In experiments on GaTe (P63/mmc), the smallest direct gap is 1.45 eV (film, optical transmission). Calculations on hexagonal GaTe in P63/mmc with PBE+D3(BJ) (remark: doubtful: the gap is so narrow that the bands may be crossed or inverted) yield a theoretical Eg of 0.03 eV.

With DFT (PBE), we obtain for the (100) surface of tetragonal Ti3NbN4 in I4/mmm (8.6 Å film) a theoretical Eg of 0.00 eV.

Calculations on a 2D form of monoclinic HfTaSe4 in C2/m (2 layers) with DFT (PBE) yield a theoretical Eg of 0.00 eV.

Calculations on a (110) film of AlAs (about 8 Å thick, with P for the outermost As) with hybrid DFT (HSE06) yield a theoretical Eg of 1.92 eV.

With DFT (PBE), we obtain for ZrHf5C3N3 in Cm a theoretical Eg of 0.00 eV.

Calculations on orthorhombic CdIn in Cmmm with revPBE yield a theoretical Eg of 0.00 eV.

Calculations on a 2D form of rhombohedral ordered AlTe0.5Se0.5 in R3m (1 layer) with HSE03 yield a theoretical Eg of 2.05 eV.

In experiments on bulk Ag3Sn (Pmmn), the band gap is 0 eV (a metal, no gap). With r2SCAN+D3(BJ)+SOC, we obtain for the (100) surface of epsilon-Ag3Sn in Pmmn (9.8 Å film) a theoretical Eg of 0.00 eV.

Calculations on the (11-20) surface of rhombohedral Cs4PBr in R-3m (15.6 Å film) with DFT (r2SCAN) yield a theoretical Eg of 0.19 eV.

With HSEsol, we obtain for HfTi3O8 in Cmmm a theoretical Eg of 3.34 eV.

With DFT (LDA), we obtain for orthorhombic FeS2 a theoretical Eg of 0.87 eV.

With DFT (PBE), we obtain for triclinic InGaAu2S6 in P1 a theoretical Eg of 1.21 eV.

Measurements on bulk Pd (Fm-3m) find a band gap of 0 eV (a metal, no gap). With DFT (PBE), we obtain for the (111) surface of Pd in Fm-3m (20.5 Å film) a theoretical Eg of 0.00 eV.

Experiment gives PbWO4 (I41/a) a band gap of 4.7 eV (thermoluminescence and photocurrent). With DFT (PBE), we obtain for tetragonal PbWO4 a theoretical Eg of 3.46 eV.

With HSE06@PBE, we obtain for Rb2KAsCl5F in I4mm a theoretical Eg of 4.49 eV.

With rSCAN, we obtain for monoclinic ScTaO4 in C2/m a theoretical Eg of 4.09 eV.

With rVV10, we obtain for the (100) surface of Ga2AlSb3 in Imm2 (8.7 Å film) a theoretical Eg of 0.62 eV.

Calculations on the (100) surface of orthorhombic HfSnO4 in Cmmm (10.1 Å film) with HSE06@PBE yield a theoretical Eg of 2.91 eV.

With optB88-vdW, we obtain for a 2D form of monoclinic ordered Hf0.5Zr0.5S2 in P2/m (3 layers) a theoretical Eg of 1.09 eV.

With hybrid DFT (HSE06), we obtain for a (110)-oriented film of ZnSe (about 8 Å thick, with S for the outermost Se) a theoretical Eg of 3.07 eV.

Calculations on orthorhombic KNaTaNbO6 in Pmmm with HSE06@PBE yield a theoretical Eg of 3.66 eV.

Calculations on the (11-20) surface of trigonal ordered CdSe0.5Te0.5 in P3m1 (6.8 Å film) with hybrid DFT (HSE06) yield a theoretical Eg of 2.43 eV.

Calculations on trigonal Pt2Rh in P-3m1 with DFT (PBEsol) yield a theoretical Eg of 0.00 eV.

With GW (G₀W₀@PBE), we obtain for tetragonal Ti2Ni2SiGe in P-4m2 a theoretical Eg of 1.04 eV.

Calculations on the (110) surface of orthorhombic Pt2Pd4GeSi2 in Amm2 (5.2 Å film) with DFT (PBE) yield a theoretical Eg of 0.00 eV.

Calculations on the (100) surface of orthorhombic ordered In0.4Al0.6P in Imm2 (4.0 Å film) with DFT (PBEsol) yield a theoretical Eg of 1.98 eV.

With DFT (LDA), we obtain for the (010) surface of orthorhombic Ga3P2As in Imm2 (11.7 Å film) a theoretical Eg of 0.85 eV.

Calculations on monoclinic SnGe2O6 in C2/c with DFT (r2SCAN) yield a theoretical Eg of 2.99 eV.

With DFT (PBEsol), we obtain for the (11-20) surface of rhombohedral ordered Hg0.8Zn0.2Se in R3m (4.3 Å film) a theoretical Eg of 1.28 eV.

Experiment gives bulk Mn3Si (Fm-3m) a band gap of 0 eV (a metal, no gap). With DFT (r2SCAN), we obtain for the (110) surface of Heusler-type Mn3Si (6.0 Å film) a theoretical Eg of 0.00 eV.

Calculations on WZrSi2 in Pmc21 with DFT (r2SCAN) yield a theoretical Eg of 0.00 eV.

With HSE06@PBE, we obtain for monoclinic ordered Zr0.5Hf0.5O2 in P2/c a theoretical Eg of 6.07 eV.